Task: estimate the GFN1-xTB (tight binding) result for tetragonal gallium aluminum phosphide (GaAlP2) in P-4m2, no. 115.
Answer: polycrystalline shear modulus in the Voigt-Reuss-Hill approximation 36.14 GPa, polycrystalline Young's modulus (Hill) 92.40 GPa, stiffness matrix element C11 123.2 GPa, stiffness matrix element C12 32.45 GPa, stiffness matrix element C13 52.86 GPa and stiffness matrix element C33 102.2 GPa

Task: estimate the SevenNet-0 (machine-learned potential) result for tetragonal calcium manganese iridium phosphide (CaMnIrP2) in I-4m2, no. 119.
Answer: polycrystalline shear modulus in the Voigt-Reuss-Hill approximation 48.76 GPa, polycrystalline Young's modulus (Hill) 129.2 GPa, stiffness matrix element C11 210.7 GPa, stiffness matrix element C12 75.59 GPa, stiffness matrix element C13 90.56 GPa and stiffness matrix element C33 175.6 GPa

Task: estimate the r²SCAN result for alpha-cristobalite SiO2 in P41212.
Answer: polycrystalline shear modulus in the Voigt-Reuss-Hill approximation 42.41 GPa, polycrystalline Young's modulus (Hill) 64.62 GPa, stiffness matrix element C11 57.20 GPa, stiffness matrix element C12 4.72 GPa, stiffness matrix element C13 -9.05 GPa and stiffness matrix element C33 46.73 GPa
When it is measured, the shear modulus is 39.1 GPa (single crystal, Brillouin scattering), the Young's modulus is 65 GPa (low cristobalite, 296 K), the C11 is 59.4 GPa (Brillouin scattering), the C12 is 3.8 GPa (Brillouin scattering), the C13 is -4.4 GPa (Brillouin scattering) and the C33 is 42.4 GPa (Brillouin scattering).

Q: What does LDA give for wurtzite GaN in P63mc?
A: The polycrystalline shear modulus in the Voigt-Reuss-Hill approximation is 111.5 GPa, the polycrystalline Young's modulus (Hill) is 281.7 GPa, the stiffness matrix element C11 is 360.4 GPa, the stiffness matrix element C12 is 135.4 GPa and the stiffness matrix element C13 is 98.62 GPa.
Experiment gives it a shear modulus of 121 GPa (wurtzite, single crystal, indentation), a Young's modulus of 320 GPa, a C11 of 390 GPa (wurtzite), a C12 of 145 GPa (single crystal, 300 K) and a C13 of 106 GPa (wurtzite).

Q: What does PET-OMat-S (machine-learned potential) give for hexagonal MgCo6Sn6 intermetallic in P6/mmm, no. 191?
A: The polycrystalline shear modulus in the Voigt-Reuss-Hill approximation is 49.70 GPa, the polycrystalline Young's modulus (Hill) is 131.3 GPa, the stiffness matrix element C11 is 194.5 GPa, the stiffness matrix element C12 is 79.27 GPa, the stiffness matrix element C13 is 68.50 GPa and the stiffness matrix element C33 is 294.5 GPa.

Q: What does MACE-MPA-0 (machine-learned potential) give for orthorhombic CdZnSSe in Pmm2, no. 25?
A: The polycrystalline shear modulus in the Voigt-Reuss-Hill approximation is 19.63 GPa, the polycrystalline Young's modulus (Hill) is 52.31 GPa, the Poisson's ratio from the Hill-averaged bulk and shear moduli is 0.333, the aggregate compressional wave velocity V_P is 4.027 km s⁻¹, the shear sound speed (polycrystalline) is 2.016 km s⁻¹ and the Θ_D (elastic) is 230.8 K.

Task: estimate the Stillinger-Weber (force field) result for monoclinic mercury zinc sulfide (HgZnS2) in Cm, no. 8.
Answer: polycrystalline shear modulus in the Voigt-Reuss-Hill approximation 25.62 GPa, polycrystalline Young's modulus (Hill) 69.31 GPa, Poisson's ratio from the Hill-averaged bulk and shear moduli 0.353, aggregate compressional wave velocity V_P 4.290 km s⁻¹, shear sound speed (polycrystalline) 2.046 km s⁻¹ and Θ_D (elastic) 243.1 K

Q: What does PET-MAD-S 1.6 (machine-learned potential) give for hexagonal gallium phosphide (GaP) in P-6m2, no. 187?
A: The polycrystalline shear modulus in the Voigt-Reuss-Hill approximation is 31.21 GPa, the polycrystalline Young's modulus (Hill) is 83.78 GPa, the energy difference ΔE with respect to the zincblende phase is 660.4 meV/atom and the Poisson's ratio from the Hill-averaged bulk and shear moduli is 0.342.
Measurements on GaP (F-43m) find a shear modulus of 56.5 GPa and a Poisson's ratio of 0.31 (single crystal). Measurements on GaP (zincblende, F-43m) find a Young's modulus of 142.9 GPa (isotropic polycrystal average).

Task: estimate the MACE-MPA-0 (machine-learned potential) result for cubic tin germanide (SnGe) in F-43m, no. 216.
Answer: polycrystalline shear modulus in the Voigt-Reuss-Hill approximation 19.15 GPa, polycrystalline Young's modulus (Hill) 51.18 GPa, stiffness matrix element C11 69.72 GPa, stiffness matrix element C12 43.30 GPa and stiffness matrix element C44 24.56 GPa

Q: What does PET-MAD-S 1.6 (machine-learned potential) give for monoclinic tantalum vanadium sulfide (Ta3VS10) in Pm, no. 6 (remark: doubtful: it relaxed to a cell whose proportions differ from the given one's by over 8%)?
A: The polycrystalline shear modulus in the Voigt-Reuss-Hill approximation is 8.85 GPa, the polycrystalline Young's modulus (Hill) is 22.78 GPa, the Poisson's ratio from the Hill-averaged bulk and shear moduli is 0.287, the aggregate compressional wave velocity V_P is 2.775 km s⁻¹, the shear sound speed (polycrystalline) is 1.516 km s⁻¹ and the Θ_D (elastic) is 165.4 K.

Task: estimate the GGA-PBE result for Sn3Ge3P8 in R3.
Answer: polycrystalline shear modulus in the Voigt-Reuss-Hill approximation 20.90 GPa, polycrystalline Young's modulus (Hill) 54.06 GPa, stiffness matrix element C11 78.18 GPa, stiffness matrix element C12 21.70 GPa and stiffness matrix element C13 22.82 GPa

Q: What does SevenNet-0 (machine-learned potential) give for Co2FeCd in Fm-3m (on the lattice of Co2FeAl)?
A: The polycrystalline shear modulus in the Voigt-Reuss-Hill approximation is 44.69 GPa, the polycrystalline Young's modulus (Hill) is 128.6 GPa, the stiffness matrix element C11 is 353.7 GPa, the stiffness matrix element C12 is 348.1 GPa, the stiffness matrix element C44 is 135.7 GPa and the Poisson's ratio from the Hill-averaged bulk and shear moduli is 0.439.